First-principles data

compound & symmetry & case & method & remark & result & experiment \\
\hline
SnCo$_{2}$Hf$_{2}$Te & P$\bar{4}$m2 & - & r²SCAN+rVV10 & - & average volume per atom 18.1 Å³ per atom & - \\
PtCo$_{3}$Ag$_{3}$O$_{8}$ & P2/m & NM calculation & r²SCAN+U+rVV10 & - & formation energy from the elements -0.83 eV/atom & - \\
Cu$_{4}$VZr & F$\bar{4}$3m & - & r2SCAN & - & shear modulus G 69 GPa; Young modulus 179 GPa & - \\
Rh$_{3}$OsW$_{2}$ & Pmn2$_{1}$ & - & r2SCAN & - & density 16.70 g/cm³; formation energy ΔE$_{cp}$ relative to the most competing phases 45 meV per atom; atomization energy per atom 6.90 eV/atom; electronic density of states at the Fermi level N(E$_{F}$) 0.65 per eV per atom & - \\
TaMnMg$_{4}$N$_{6}$ & Cm & - & r2SCAN & - & average volume per atom 12.5 Å³ per atom & - \\
SnCdAg$_{2}$Se$_{2}$S$_{2}$ & C2 & - & HSE06 & - & computed electronic band gap 1.20 eV & - \\
Bi$_{8}$W$_{52}$Zr$_{8}$K$_{4}$Cs & P4/mmm & - & r²SCAN+rVV10, for its lowest face & - & surface energy 0.11 J m⁻²; electron work function 2.13 eV & - \\
SnHfPb$_{2}$O$_{6}$ & R3 & - & HSE06 & - & magnetic moment per atom 0.00 μB/atom & - \\
Li6Ta7N14 & R-3 & (0001) surface, slab: large & r2SCAN & - & energy of oxygen adsorption with the regularized-restored SCAN (r²SCAN) functional 1.13 eV & - \\
Ho2ZrOs2Si3 & Cmcm & - & r2SCAN & - & formation energy from the elements -0.85 eV/atom & - \\
InTi4NbO4Te2 & P4/mmm & - & PBEsol & - & formation energy from the elements -1.85 eV/atom & - \\
ScZnCuS$_{3}$ & R3m & - & r2SCAN & - & formation energy from the elements -1.31 eV/atom & - \\
Sc$_{6}$As$_{5}$S & C2/m & - & r2SCAN & - & shear modulus G 65 GPa; Young modulus 159 GPa & - \\
Sc$_{12}$CsTe$_{15}$ & P$\bar{6}$2m & - & r²SCAN+rVV10 & - & density 4.90 g/cm³; formation energy ΔE$_{cp}$ relative to the most competing phases 35 meV per atom; atomization energy per atom 4.58 eV/atom; electronic density of states at the Fermi level N(E$_{F}$) 0.31 per eV per atom & - \\
Al$_{2}$InNaSe$_{4}$ & I422 & - & HSE06 & - & computed electronic band gap 2.23 eV & - \\
ZnP2 & P41212 & - & r²SCAN+rVV10 & - & shear modulus G 47 GPa; Young modulus 119 GPa & shear modulus 39.3 GPa (by ultrasound, on a single crystal) \\
Ge$_{2}$WO$_{2}$F$_{6}$(100) slab & Pc & - & r²SCAN+rVV10 & perhaps lowered by a distortion & surface formation energy 0.50 J m⁻² & - \\
Co$_{4}$Ge$_{3}$Sb$_{6}$Se$_{3}$ & R$\bar{3}$ & - & r²SCAN+rVV10 & - & average volume per atom 20.5 Å³ per atom & - \\
ScZr5N4 & C2/m & - & r2SCAN & - & energy of fluorine adsorption with the regularized-restored SCAN (r²SCAN) functional -2.80 eV & - \\
W$_{2}$TiC$_{3}$ & P6$_{3}$/mmc & - & PBEsol & - & average volume per atom 10.0 Å³ per atom & - \\
NaLi4CuSb2 & R3m & - & HSE06 & - & computed lowest direct bandgap 1.57 eV; computed SOC-corrected band gap 0.86 eV & - \\
B$_{3}$AsP$_{2}$ & P3m1 & - & r²SCAN+rVV10 & - & shear modulus G 161 GPa; Young modulus 363 GPa & - \\
Mg$_{2}$LiCsTe$_{3}$ & P222$_{1}$ & - & r²SCAN+rVV10 & - & computed electronic band gap 2.55 eV & - \\
BiCs$_{3}$O & Cm & - & r²SCAN+rVV10 & - & magnetic moment per atom 0.00 μB/atom & - \\
IrZr$_{24}$O$_{47}$ & P1 & - & r2SCAN & - & formation energy from the elements -3.61 eV/atom & - \\
TcWTa$_{14}$Ba$_{8}$O$_{48}$ & P312 & - & r2SCAN & - & formation energy from the elements -3.15 eV/atom & - \\
AlHg$_{2}$Pd$_{2}$ & Cmmm & - & r2SCAN & - & magnetic moment per atom 0.00 μB/atom & - \\
Rh$_{2}$ThGe$_{2}$(103) slab & I4/mmm & - & r2SCAN & on (103), C next to Th, H to Rh and Th & kinetic barrier to dissociative adsorption of CH$_{4}$ gas with the r2SCAN meta-GGA 1.14 eV; ΔE‡_diss(CH$_{4}$*, r²SCAN) 1.34 eV; energy of the CH$_{4}$ dissociation transition state with the r2SCAN functional 1.14 eV; r2SCAN dissociative adsorption energy of CH$_{4}$ (adjacent fragments) 1.11 eV & - \\
Mn2Fe21B6 & Fm-3m & - & r2SCAN & the magnetic order is undecided & magnetic moment per atom 1.45 μB/atom & - \\
ZnWN2 & P63mc & - & r2SCAN & - & average volume per atom 10.6 Å³ per atom & - \\
AlInO$_{3}$ & P6$_{3}$/mmc & ion: H, by: interstitial, directions: 1 & r²SCAN (on a learned potential's structures, which DFT didn't relax again where its forces were small, with any size correction from that potential's own relaxations) & - & migration energy E$_{m}$ of H_i along the easiest route 0.39 eV & - \\
BiPb$_{2}$Sr & Cmcm & - & r²SCAN+rVV10 & - & density 8.99 g/cm³; formation energy ΔE$_{cp}$ relative to the most competing phases 75 meV per atom; atomization energy per atom 3.09 eV/atom; electronic density of states at the Fermi level N(E$_{F}$) 0.42 per eV per atom & - \\